Computed values

crystal  symmetry  case  functional  mean atomic volume [Å³/atom]  experiment
MnSbS2Br  C2/m, #12  biaxial ε_∥ = -1%, (001) plane  MACE-MPA-0 (machine-learned potential)  24.0  unstrained MnSbS2Br (C2/m): volume = 23.38 Å³/atom (diffraction)